We ran GGA-PBEsol on Nb$_{4}$MnS$_{8}$ [No. 194] (remark: not the ground state) and found that its V/N is 17.1 A^3/atom. Experimentally, it has a volume of 18.39 Å³/atom (diffraction).
When HfZrO4 [Cmmm] (+1.6% uniaxial strain along [001]) is calculated with GW (G0W0 from PBE), the calculated direct band gap is 5.237 eV.
We ran HSE06@PBE on WMoSe2Te2 [P3m1] and found that its calculated direct band gap is 1.706 eV.
When Tl$_{2}$InI$_{3}$ [No. 65] is calculated with PET-MAD-S 1.6 (machine-learned potential), the lowest optical phonon frequency at Γ (imaginary shown as negative) is -29.66 cm-1.
We ran GFN1-xTB (tight binding) on ZrTi3O8 [P2] (remark: without LO-TO splitting) and found that its highest optical phonon frequency at Γ is 698 cm-1.
We ran r²SCAN on ordered Hf$_{0.5}$Ti$_{0.5}$MoSi$_{2}$ [No. 6] and found that its lattice parameter a is 4.924 Å, its unit-cell edge length b is 3.896 Å, its c-axis lattice parameter is 6.210 Å, its mass per unit volume is 7.397 g/cm3, its avg. NN distance r$_{NN}$ is 2.507 Å and its interaxial angle β in the conventional cell is 90.73 degrees.
We ran PET-OMAD-S (machine-learned potential) on WMoO6 [Imma] (-0.5% biaxial strain in the (100) plane) and found that its V/N is 13.8 A^3/atom.
When SiO$_{2}$ (silicon dioxide) [No. 56] (biaxially strained by +1.6% in the (100) plane, cell otherwise fixed) is calculated with MACE-MPA-0 (machine-learned potential), the ΔE vs. the undeformed cell is 5.992 meV/atom and the average in-plane stress (tensile positive) is 4.205 GPa.